PdYAs2 (No. 129) by GGA-PBEsol -> cell volume per atom 18.9 A^3/atom
Fe4LaCaSi4 (No. 123) by SevenNet-0 (machine-learned potential) -> cell volume per atom 15.8 A^3/atom
BiLuO4 (No. 14) by GGA-PBEsol -> cell volume per atom 12.9 A^3/atom
MoNa2F6 (No. 162), +0.75% biaxial strain in the (10-10) plane by PET-OMat-S (machine-learned potential) -> cell volume per atom 14.3 A^3/atom
Ti3SiB (Cmcm) by PET-OMAD-S (machine-learned potential) -> cell volume per atom 13.9 A^3/atom
CeAg2N2 (No. 164) by GGA-PBEsol -> cell volume per atom 14.6 A^3/atom
cubic indium monophosphide (No. 216) by optB86b-vdW -> cell volume per atom 25.9 A^3/atom; vs measured: volume 25.41 Å³/atom (diffraction)
niobium(II) oxide (No. 187) by r²SCAN -> cell volume per atom 11.1 A^3/atom; vs measured: NbO (Pm-3m): volume 12.44 Å³/atom (diffraction)